| Formula | Space group | Case | Method | Remark | Result | expt. |
|---|---|---|---|---|---|---|
| AgCo3NbTa | R3m | - | MS1 | - | theoretical energy band gap 0.00 eV | - |
| CoPdSi2Zr2 | C2/m | - | DFT (r2SCAN) | - | Debye characteristic temperature from elastic data 506.3 K | - |
| CoCu3Ni4 | P2/m | (001) in-plane biaxial strain of +1% | EAM (force field) | - | E_strain 2.323 meV atom⁻¹; half-trace of the in-plane stress tensor (compression negative) 3.171 GPa | - |
| GaInP2 | P3m1 | (0001) in-plane biaxial strain of -4.5% | DFT (LDA) | - | theoretical energy band gap 0.48 eV | unstrained GaInP2 (alloy, F-43m): band gap = 1.9 eV (295 K) |
| Al3Ga2NP4 | R3m | - | DFT (PBEsol) | - | volume per atom 18.2 Å³/atom | - |
| F6LiSb | Fm-3m | - | SCAN | - | theoretical energy band gap 6.03 eV | - |
| GeNiSi | Pnma | - | PET-OMat-S (machine-learned potential) | - | bulk modulus B_0 110 GPa | - |
| AlLa2Li3Sn4 | P-4m2 | - | WC | - | density of states N(E) averaged over approximately E_F ± 0.2 eV 0.143 states/eV per atom | - |
| MnCu5 | Cmmm | - | DFT (r2SCAN) | - | density 8.579 g/cm^3; mean NN distance 2.545 Å; lattice parameter a 3.648 Å; b-axis length 10.85 Å; cell length c 3.646 Å; Cu-site bond length averaged over the 12 nearest neighbours 2.569 Å | - |
| AlBi2In | Fdd2 | - | DFT (PBEsol) | - | lattice parameter a 9.250 Å; b-axis length 9.265 Å; cell length c 12.99 Å; density 6.681 g/cm^3; mean NN distance 2.790 Å | - |
| CuInPbS3 | Ama2 | - | hybrid DFT (HSE06) | - | theoretical energy band gap 1.42 eV | - |
| AlLiSe2 | I-42d | - | hybrid DFT (HSE06) | - | volume per atom 23.1 Å³/atom | - |
| AuF6V | R-3 | uniaxial strain ∥ [0001]: +3% | PBEsol+U | - | theoretical minimum direct band gap 0.939 eV | - |
| Pt4Se | P-421c | - | DFT (PBEsol) | - | density 18.04 g/cm^3; mean NN distance 2.535 Å; lattice parameter a 5.433 Å; cell length c 5.360 Å; Pt-site bond length averaged over the 12 nearest neighbours 2.899 Å | - |
| Ag2Br6CsRb | I-4m2 | - | hybrid DFT (HSE06) | - | density of states N(E) averaged over approximately E_F ± 0.4 eV 0.182 states/eV per atom | - |
| Cs2H6Pd | Fm-3m | - | DFT (PBEsol) | - | bulk modulus B_0 13 GPa | - |
| NbMo3Se6Te2 | P3m1 | - | PBEsol+DMFT | - | largest screened d-shell local moment in the paramagnetic phase 0.277 μ_B; maximum instantaneous local moment of a d shell 1.772 μ_B; ratio of the quasiparticle effective mass to the band mass 1.138 | - |
| Li2HgSiS2Se2 | Fmm2 | - | hybrid DFT (HSE06) | - | theoretical energy band gap 2.30 eV | - |
| gray As | - | uniaxial strain ∥ [11-20]: +4.5% | r2SCAN+D3(BJ) | - | lattice parameter a 3.760 Å; cell length c 10.42 Å; density 5.694 g/cm^3; mean NN distance 2.494 Å; minimum first-shell distance around As 2.494 Å; maximum first-shell bond length around arsenic 2.552 Å | unstrained As (A7, R-3m): a = 3.77, c = 10.57 Å (298 K); unstrained As (grey, trigonal, R-3m): density = 5.73 g/cm³ (298 K) |
| Hf7Ta | I4/mmm | - | hybrid DFT (HSE06) | doubtful: the cells may differ in a second way, such as a distortion that only some of them made, so their differences needn't come from the stated change | density of states N(E) averaged over approximately E_F ± 0.2 eV 1.216 states/eV per atom | - |
| Cr2N4TiV | Pmm2 | - | mBEEF | - | magnetization M 0.82 μB/atom | - |
| Fe5Sn | P-3m1 | -4.5% biaxial strain in the (0001) plane, other dimensions held | DFT (PBEsol) | - | density of states N(E) averaged over approximately E_F ± 0.2 eV 0.829 states/eV per atom; spin polarization P close to the Fermi level -20.77 %; highest spin magnetic moment among all atomic sites 2.310 μ_B; half-trace of the in-plane stress tensor (compression negative) -26.06 GPa | - |
| tetragonal scheelite BiVO4 | I41/a | +0.8% biaxial strain in the (001) plane | r2SCAN+SOC | - | volume per atom 12.8 Å³/atom | unstrained BiVO4 (Pbcn): volume = 13.51 Å³/atom (diffraction) |
| Ba2BiO6Ru | Fm-3m | - | hybrid DFT (HSE06) | not the ground state | theoretical energy band gap 1.34 eV | - |